Simulation summary

We ran r2SCAN on MgFeO₄ (#13) and found that its calculated band-gap energy is 0.57 eV. In the lab, Bi2Ga4O9 (Pbam) shows a band gap of 2.75 eV (powder). When Bi2Ga4O9 (Pbam) is calculated with r2SCAN, the calculated band-gap energy is 3.43 eV. When Li2Si2O5 (Pbcn) is calculated with HSE06, the calculated band-gap energy is 7.25 eV. When AgCdInPo₃ (#8) is calculated with HSE06, the calculated band-gap energy is 0.00 eV. When Ca₂Hf₇O₁₆ (#148) is calculated with DD-RSH-CAM with spin-orbit coupling, the calculated band-gap energy is 7.10 eV. When K₂Zn₅As₄ (#63) is calculated with HSE06, the calculated band-gap energy is 1.13 eV. When BaZnO₂ (barium zincate) (#152) is calculated with HSE06, the calculated band-gap energy is 3.98 eV. When GaSiO₃ (#162) is calculated with HSE06, the calculated band-gap energy is 5.25 eV.